How well do first-principles methods describe Na2Sb4O7 (C2/c)?

Density
- calculated, DFT-r2SCAN: 4.49 g/cm³
- calculated, r2SCANh: 4.53 g/cm³
- lab: 4.58 g/cm³

Volume
- calculated, r2SCANh: 18.18 Å³/atom
- calculated, DFT-r2SCAN: 18.34 Å³/atom
- lab: 17.61 Å³/atom (diffraction)